Simulation summary

According to PBEsol, Ti2Pt2SiGe (space group P-4m2) has a softest optical mode frequency at q = 0 (negative if unstable) of 112.9 1/cm.

According to PBEsol, a nanosheet of WTe₂ (+2% biaxial strain in its plane) has an E_strain of 9.261 meV/atom and a mean normal membrane stress (tension positive) of 2.071 N/m.

According to SevenNet-0 (machine-learned potential), ordered NbAs₀.₇₅P₀.₂₅ (space group P1) (P1 order with 50% unlike pairs) has a K0 of 145 GPa.

At the r2SCAN level, FeMn₂Rb₃F₉ (space group P6₃/mmc) shows a largest local spin magnetic moment μ_spin of 4.590 Bohr magnetons.

According to PET-OMat-S (machine-learned potential), Fe2CoPd (space group Cmmm) (-1% biaxial strain in the (010) plane) has an E_strain of 0.556 meV/atom and a mean in-plane stress σ∥ (positive = tensile) of -0.689 GPa.

According to r2SCAN, ordered ZrGa₁.₅Al₁.₅ (space group I4̄m2) (+0.8% biaxial strain in the (001) plane) has a DOS within ~0.2 eV of EF of 0.249 states/eV per atom.

At the r2SCAN level, alpha-quartz-type FePO₄ (remark: not the ground state; doubtful: it includes the strain energy of another functional's geometry) shows a formation energy per atom of -2.09 eV atom⁻¹. As measured, it has a formation enthalpy of -2.189 eV/atom (α, 298 K).

According to r2SCAN, Sn₃TiS₄Se₄ (space group Cm) (-1.5% uniaxial strain along [100]) has a length of lattice vector a of 12.46 Å, a b lattice parameter of 7.614 Å, a unit cell dimension c of 7.397 Å, a density of 4.776 g/cm3, a mean NN distance of 2.549 Å and a minimum distance from Ti to its nearest neighbors of 2.392 Å.

According to PET-MAD-S 1.6 (machine-learned potential), ordered Cd₀.₈Zn₀.₂S (space group Imm2) (remark: without LO-TO splitting) has a maximum zone-center phonon frequency (no LO-TO splitting) of 311 1/cm.

According to PET-OMat-S (machine-learned potential), SnO (space group R3̄m) (on the lattice of NiO) has a c11 of 86.42 GPa, a c12 of 389.5 GPa, a c13 of 664.1 GPa, a c33 of -185.2 GPa and a c44 of 120.8 GPa.

At the LDA level, ScGe₂InTe₅ (space group P3m1) (remark: doubtful) shows a DOS within ~0.2 eV of EF of 0.151 states/eV per atom.

According to WC, NiPtSi₂ (space group Pmc2₁) (+1% uniaxial strain along [010]) has a density of states at the Fermi level of 0.265 states/eV per atom.

At the HSE06@PBE level, BaCdN2C2S2Cl2 (space group Pm) shows a calculated Eg (direct) of 3.604 eV.

According to LDA, InB₅N₆ (space group P6̄m2) (remark: doubtful) has a DOS within ~0.4 eV of EF of 0.089 states/eV per atom.

According to GFN1-xTB (tight binding), cubic InN has a volume per atom of 17.4 Å^3/atom. In experiments on InN (P63mc), the volume is 15.39 Å³/atom (diffraction).

At the MEAM (force field) level, NiFeMn (space group P3m1) (-0.75% uniaxial strain along [0001]) shows an E_strain of 0.424 meV/atom and an applied uniaxial stress (σ > 0 for tension) of -1.542 GPa.

At the PET-OMat-S (machine-learned potential) level, TiFeCoO₅ (space group Cm) shows a softest optical mode frequency at q = 0 (negative if unstable) of 126.9 1/cm.

At the PBEsol level, Ba2CuS3 (space group P-6) (at 1.5 GPa) shows a largest local spin magnetic moment μ_spin of 0.000 Bohr magnetons.

At the LDA level, a nanosheet of WRe₃S₄Se₄ shows a mean NN distance of 2.425 Å, a height difference Δz between the highest and lowest atoms of 3.410 Å, a length of lattice vector a of 6.274 Å and an avg. NN distance at the Re site (6 neighbors) of 2.454 Å.

According to rev-vdW-DF2, Ag2Ga (space group P-62m) has a formation energy per atom of -0.04 eV atom⁻¹.

At the PET-OMat-S (machine-learned potential) level, In₂Hf₄BO (space group P3̄m1) shows a c44 of 60.04 GPa.

At the PET-OMat-S (machine-learned potential) level, Ag₆Mg (space group I4/mmm) (+1% uniaxial strain along [100]) shows a volume per atom of 18.0 Å^3/atom.

According to PBE, PdNiGeSi (space group P4mm) has a calculated Eg of 0.00 eV.

According to PBEsol, BiAg₂ (space group R3̄m) has a basal-plane resistivity scaling figure of merit (ρ0λ) of 10.71 10⁻¹⁶ Ω m² and a bulk resistivity × MFP, c direction of 13.37 10⁻¹⁶ Ω m².

At the LDA level, L12 GaFe₃ (space group Pm3̄m) (-0.8% uniaxial strain along [001]) shows a volume per atom of 11.3 Å^3/atom. As measured, unstrained GaFe3 (Pm-3m) has a volume of 12.45 Å³/atom (diffraction).

At the HSE06@PBE level, ordered LiCl₀.₂₅I₀.₇₅ (space group P3m1) shows a calculated Eg (direct) of 5.287 eV.

According to LDA, 2H delafossite GaCuO₂ (+1.6% biaxial strain in the (0001) plane) has a volume per atom of 11.0 Å^3/atom. In experiments on unstrained GaCuO2 (R-3m), the volume is 11.32 Å³/atom (diffraction).

According to PBE+D3(BJ), demicheleite-(Br) (BiSBr) (+1.2% uniaxial strain along [001]) (remark: doubtful) has a directionally averaged hole effective mass (harmonic mean) of 0.964 m0.

At the PET-MAD-S 1.6 (machine-learned potential) level, In2YAlN4 (space group I-42m) shows a softest optical mode frequency at q = 0 (negative if unstable) of 137.9 1/cm.

At the r2SCAN level, ZrHf₂O₆ (space group I4/mmm) (at 4 GPa) shows a calculated Eg (direct) of 4.205 eV.

According to PET-MAD-S 1.6 (machine-learned potential), BaIn4Si3 (space group P4/mmm) (+2.4% uniaxial strain along [100]) has a volume per atom of 25.7 Å^3/atom.

According to PBE0@PBE, calcite CaCO₃ (at 4 GPa) has a calculated Eg of 8.07 eV.